First-principles data

| formula | space group | case | lab value | functional | remark | result |
|---|---|---|---|---|---|---|
| Mo2Ti2Se5Te3 | P3m1, trigonal | biaxial ε∥ = +3%, (0001) plane | - | rVV10 | without LO-TO splitting | ω_max(Γ) 292 1/cm |
| spinel Ti2MgO4 | - | -1% strain applied along the [001] axis | - | GFN1-xTB (tight binding) | - | average DOS within approximately ±0.4 eV of the Fermi level 1.101 states/eV per atom; energy difference ΔE with respect to the unstrained lattice 0.076 meV/atom; axial stress under uniaxial loading (tensile positive) -0.298 GPa |
| Fe3VSe4 | P-43m, cubic | - | - | PBEsol | - | ΔHf -0.28 eV atom⁻¹ |
| Ga3Sc4N7 | R3m, rhombohedral | - | - | PET-OMat-S (machine-learned potential) | - | volume per atom 10.8 A^3/atom |
| CoAg2SiO4 | I-42m, tetragonal | - | - | r2SCAN | - | ΔHf -1.44 eV atom⁻¹ |
| rock-salt indium phosphide | Fm-3m, cubic | -2.25% strain applied along the [111] axis | unstrained InP (F-43m): volume = 25.03 Å³/atom (diffraction) | M06-SX | - | volume per atom 20.2 A^3/atom |
| MoNa3O3F3 | R3, rhombohedral | -4.5% (0001) biaxial strain, out-of-plane dimension fixed | - | PBEsol | - | lowest optical phonon frequency at Γ (imaginary shown as negative) 136.9 1/cm; ε∞ (isotropic average) 2.647; polarization-averaged long-wavelength refractive index 1.627; signed birefringence (nε − nω) -0.099 |
| Sn2CdSrO6 | R3, rhombohedral | - | - | PBEsol+D3(BJ) | - | ε∞ (isotropic average) 4.388; polarization-averaged long-wavelength refractive index 2.095; signed birefringence (nε − nω) -0.053 |
| Ru2Co | P63/mmc | - | - | SevenNet-l3i5 (machine-learned potential) | - | lowest optical phonon frequency at Γ (imaginary shown as negative) -39.69 1/cm |
| Ga2In4N3As3 | P3m1, trigonal | - | - | PBEsol | - | C33 170.4 GPa; C44 23.33 GPa; ν_VRH 0.353; estimated Vickers hardness (empirical correlation) 4.045 GPa; polycrystalline longitudinal sound velocity 4.394 km s⁻¹; transverse acoustic velocity vT in polycrystalline form 2.094 km s⁻¹ |
| HfTl2Cl2Br4 | C2/m, monoclinic | - | - | MS2 | - | theoretical VBM–CBM gap 3.35 eV |
| SrIrNiZn | R3m | - | - | r2SCAN | - | volume per atom 20.2 A^3/atom |
| Sn2InNi3 | P6/mmm, hexagonal | - | - | SG4 | - | volume per atom 16.8 A^3/atom |
| Ga4Sc3HfSb4 | I4mm, tetragonal | - | - | LDA | doubtful: it includes the strain energy of another functional's geometry | ΔHf -0.52 eV atom⁻¹ |
| Ga4Ag2YCa | Amm2, orthorhombic | - | - | PET-OMat-S (machine-learned potential) | - | Hill-averaged shear modulus GH 34.84 GPa; VRH-averaged elastic modulus E 88.10 GPa; ν_VRH 0.265; polycrystalline longitudinal sound velocity 4.117 km s⁻¹; transverse acoustic velocity vT in polycrystalline form 2.330 km s⁻¹; Debye temperature ΘD from the average sound velocity 283.4 K |
| ZnNa2KH5 | Immm, orthorhombic | -1.5% (001) biaxial strain, out-of-plane dimension fixed | - | r2SCAN+D3(BJ)-ATM | - | lowest optical phonon frequency at Γ (imaginary shown as negative) 90.79 1/cm; ε∞ (isotropic average) 3.848; polarization-averaged long-wavelength refractive index 1.962 |
| L10 CoPt | P4/mmm | +2.4% uniaxial strain along [110] | CoPt (P4/mmm): ordered moment = 1.7 μB (for Co, on a powder) | PBEsol | - | average DOS within approximately ±0.2 eV of the Fermi level 1.138 states/eV per atom; mean Fermi velocity ⟨vF⟩ 3.827 10⁵ m/s; spin polarisation of the electronic states near the Fermi level -62.44 %; largest atomic spin magnetic moment 1.883 Bohr magnetons; energy difference ΔE with respect to the unstrained lattice 5.444 meV/atom; axial stress under uniaxial loading (tensile positive) 5.511 GPa |
| AlGaIn3N5 | Cm, monoclinic | - | - | PET-OMat-S+D3(BJ) (machine-learned potential) | - | ΔHf -0.42 eV atom⁻¹ |
| TaNbPd10 | C2/m | - | - | PET-OMat-S (machine-learned potential) | without LO-TO splitting | ω_max(Γ) 214 1/cm |
| Rb2SeBr4 | I4/mmm, tetragonal | +2% (110) biaxial strain, out-of-plane dimension fixed | - | PBEsol | - | lowest optical phonon frequency at Γ (imaginary shown as negative) 27.63 1/cm; ε∞ (isotropic average) 3.324; polarization-averaged long-wavelength refractive index 1.823 |
| HfTi5Mo2Ga4 | C2/m | +1.6% biaxial strain in the (001) plane | - | PBEsol | - | volume per atom 16.0 A^3/atom |
| NbTiN | P4/nmm, tetragonal | - | - | r2SCAN | - | ΔHf -1.25 eV atom⁻¹ |
| Al5InP6 | P3m1, trigonal | - | - | LDA | - | orientationally averaged effective hole mass (harmonic average) 0.371 m_e |
| PbSb2O6-type CaSb2O6 | P-31m | -4.5% biaxial strain in the (0001) plane, other dimensions held | - | PBEsol | - | conduction-band effective mass 0.42 m_e |
| V2MgCl6 | C2/m, monoclinic | - | - | rVV10 | not the ground state | theoretical VBM–CBM gap 1.39 eV |
| full-Heusler SnCo2Fe | - | - | - | PBEsol | - | incompressibility 180 GPa |
| MnCdTe2 | Pmm2, orthorhombic | - | - | LDA | not the ground state | magnetization M 1.25 μB/atom |
| In3Sr | R-3m, rhombohedral | - | - | PBEsol | - | ΔHf -0.29 eV atom⁻¹ |
| Heusler TiRu2Ga | Fm-3m | - | - | TM | - | average DOS within approximately ±0.2 eV of the Fermi level 0.871 states/eV per atom; mean Fermi velocity ⟨vF⟩ 3.302 10⁵ m/s |
| Ga3MgCa2 | R-3m, rhombohedral | - | - | vdW-DF3-opt1 | - | average DOS within approximately ±0.2 eV of the Fermi level 0.464 states/eV per atom |
| CaCs2Cl2I2 | I4/mmm, tetragonal | - | - | r2SCAN+D3(BJ)-ATM+SOC | - | orientationally averaged effective hole mass (harmonic average) 1.147 m_e |
| Li2ScRhO4 | P2/m | - | - | SevenNet-l3i5 (machine-learned potential) | - | lowest optical phonon frequency at Γ (imaginary shown as negative) 84.94 1/cm |